| Compound | Symmetry | System | experiment | Method | Calculated band gap [eV] |
|---|---|---|---|---|---|
| ordered Al0.2Sc0.8N | I4/m | - | - | DFT (r2SCAN) | 0.68 |
| Rh3Ni3Ag2Al8 | P4/mmm | - | - | WC | 0.00 |
| Pb5Sn2Se2Te5 | R3m | - | - | AK13 | 1.18 |
| Ag5Pt5Sn2 | Pmmm | - | - | hybrid DFT (HSE06) | 0.00 |
| PbSn2ZnTe4 | Pmm2 | - | - | DFT-PBEsol | 0.00 |
| LiOsBr6 | R-3m | P = 1 GPa | - | DFT-PBEsol | 0.00 |
| TiCoCu | I4mm | P = 5 GPa | - | PBEsol+DMFT | 0.00 |
| ordered CdSe0.2Te0.8 | I-4 | [110], [001] shear strain component = +2.25% | unstrained CdSe0.2Te0.8 (alloy, F-43m): band gap = 1.43 eV (photoluminescence) | PBE0@PBE | 1.89 |
| LaMnNP | P4/nmm | spins alternating (110) planes | - | DFT (r2SCAN) | 0.00 |
| Li2O (lithium oxide) | P42/mnm | - | Li2O (Fm-3m): band gap = 8.0 eV (single crystal) | hybrid DFT (HSE06) | 5.24 |
| SnAs4Se7 | P-3m1 | - | - | r²SCAN+rVV10 | 0.36 |
| Co6Pd2FeNi | Amm2 | - | - | DFT-PBEsol | 0.00 |
| CaNiSnGe2 | I4mm | - | - | PBEsol+DMFT | 0.00 |
| Nb2CrMn3Ni6 | C2/m | lattice parameters set to Nb2CrMn3Ru6 values | - | HISS | 0.00 |
| PbPtO3 | Cmcm | lattice parameters set to BaPtO3 values | - | hybrid DFT (HSE06) | 1.24 |
| WRe3P6Sb2 | Cm | - | - | hybrid DFT (HSE06) | 0.00 |